DFT results

Task: estimate the DFT-LDA result for ordered BSi1.5Ge0.5P (space group C2, no. 5).
Answer: volume per atom 15.1 Å3/atom

Q: What does PET-OMAD-S+D3(BJ) (machine-learned potential) give for silver telluride (Ag2Te) (space group P212121, no. 19)?
A: The volume per atom is 21.0 Å3/atom.
Experiment gives Ag2Te (P21/c) a volume of 22.58 Å³/atom (295 K, diffraction).